{"formula": "copper silver chloride Cu3AgCl4", "sg": "I-42m, #121", "xc": "r2SCAN meta-GGA", "mean atomic volume [Å³ per atom]": 20.9}
{"formula": "manganese germanide Mn2Ge", "sg": "P6_3/mmc, #194", "xc": "SevenNet-0 (machine-learned potential)", "mean atomic volume [Å³ per atom]": 12.8}
{"formula": "ScCu2Au2Sn", "sg": "Imm2", "xc": "GAM", "mean atomic volume [Å³ per atom]": 18.2}
{"formula": "ZnPb3S3Se", "sg": "R3m, #160", "xc": "r2SCAN meta-GGA", "remark": "doubtful: the cell's symmetry or starting geometry may have kept it from a lower structure", "mean atomic volume [Å³ per atom]": 24.4}
{"formula": "copper aluminum telluride CuAlTe2", "sg": "I-42d, #122", "case": "+1.5% biaxial strain in the (100) plane", "xc": "r2SCAN meta-GGA", "mean atomic volume [Å³ per atom]": 27.8}
{"formula": "HfVCS", "sg": "P-6m2", "xc": "DFT (PBEsol)", "mean atomic volume [Å³ per atom]": 12.7}
{"formula": "cesium copper carbide CsCuC2", "sg": "P4_2/mmc, #131", "xc": "PET-MAD-S 1.6 (machine-learned potential)", "mean atomic volume [Å³ per atom]": 28.2}
{"formula": "Cd3STe2", "sg": "Imm2, #44", "xc": "PET-MAD-S 1.6 (machine-learned potential)", "mean atomic volume [Å³ per atom]": 31.6}
{"formula": "Cs2H2S", "sg": "I4/mmm, #139", "xc": "DFT-LDA", "mean atomic volume [Å³ per atom]": 24.1}
{"formula": "wurtzite CdTe", "case": "at 2 GPa", "xc": "r2SCAN meta-GGA", "mean atomic volume [Å³ per atom]": 33.8, "experimental value": "CdTe (F-43m) at ambient pressure: volume 34.01 Å³/atom (diffraction)"}
{"formula": "TaNiCuAl intermetallic", "sg": "F-43m, #216", "xc": "DFT-LDA", "mean atomic volume [Å³ per atom]": 13.0}
{"formula": "Y2HfTi3Ir4 intermetallic", "sg": "C222, #21", "case": "+1.6% uniaxial strain along [100]", "xc": "r²SCAN+SOC", "mean atomic volume [Å³ per atom]": 19.9}